DFT results

Crystal; Space group; Method; Remark; v_L (polycrystal) [km s⁻¹]; Transverse wave speed c_T in a polycrystalline solid [km s⁻¹]; Debye temperature Θ_D from the average sound velocity [K]; expt.
Ca2Pt2Ga; Immm; DFT (PBEsol); -; 4.033; 2.115; 256.6; -
orthorhombic Sc3Se2S; Cmcm; DFT (PBEsol); -; 5.997; 3.440; 426.2; -
cubic barium aluminum tantalate; Fm-3m; SevenNet-l3i5 (machine-learned potential); -; 6.211; 3.497; 491.7; -
CsPN2; Fd-3m; MACE-MPA-0 (machine-learned potential); -; 7.374; 4.657; 626.5; -
tetragonal Sc-Ru-Ir compound Sc2RuIr; P4/mmm; DFT (PBEsol); -; 5.281; 2.816; 371.5; -
cubic Mo-Cr compound Mo3Cr; Pm-3n; PET-OMAD-S (machine-learned potential); -; 6.274; 3.119; 426.9; -
La2Ti4Co3Ir; Amm2; DFT (PBEsol); -; 4.548; 1.964; 253.4; -
monoclinic GaInBP3; Cm; DFT (PBEsol); -; 6.256; 3.629; 455.2; -
TiHfZn4; F-43m; MACE-MPA-0 (machine-learned potential); -; 4.669; 2.602; 344.3; -
Ti6PdAu; Pm-3; EAM (force field); -; 4.420; 1.600; 206.5; -
InAlGa2P2Bi2; Amm2; hybrid DFT (HSE06); -; 4.136; 2.344; 258.4; -
cubic La-Y-Ru-Pd compound LaYRuPd; F-43m; PET-OMat-S (machine-learned potential); -; 3.706; 1.532; 183.6; -
cubic Li-Ti-Pd-Al compound LiTiPdAl; F-43m; PET-OMAD-S (machine-learned potential); -; 5.991; 3.314; 453.5; -
L12 SnPd3; Pm-3m; PET-OMAD-S (machine-learned potential); -; 4.678; 2.340; 312.3; -
cubic TaFeSrBaO6; F-43m; DFT (PBEsol); not the ground state; 6.018; 3.270; 464.2; -
hexagonal Mn-Pb compound Mn2Pb; P63/mmc; DFT (PBEsol); -; 3.495; 1.687; 222.5; -
LaSc2In2Ga; I4/mmm; DFT (PBEsol); -; 4.070; 2.117; 248.2; -
orthorhombic praseodymium iron copper boride (Pr2Fe3CuB4); C222; DFT (PBEsol); -; 5.436; 3.257; 466.2; -
orthorhombic magnesium zinc thorium nitride (MgZnTh2N4); Pmm2; rVV10+SOC; -; 4.587; 2.463; 324.1; -
orthorhombic Al3Ga2P4As; Imm2; DFT (PBEsol); -; 6.590; 3.741; 450.4; -
orthorhombic B4P2AsSb; Amm2; GFN1-xTB (tight binding); -; 7.970; 4.924; 681.4; -
β-gallium nitride; -; DFT (r2SCAN); -; 7.524; 4.288; 629.8; "GaN (P63mc): transverse speed of sound = 4.44 km/s (from the single-crystal elastic constants), Debye temperature = 600 K (298 K); GaN (wurtzite, P63mc): longitudinal speed of sound = 8 km/s"
monoclinic In6As2PSb3; C2/m; DFT (r2SCAN); -; 3.768; 1.918; 218.4; -
LiH; Fm-3m; PET-OMAD-S (machine-learned potential); -; 10.17; 6.667; 1096; longitudinal speed of sound = 10.15 km/s (polycrystal, 298 K, 7Li isotope, Voigt average of single-crystal constants, ultrasound), transverse speed of sound = 6.75 km/s (polycrystal, 298 K, 7Li isotope, ultrasound), Debye temperature = 936 K (0 to 298 K, calorimetric, average over temperature range)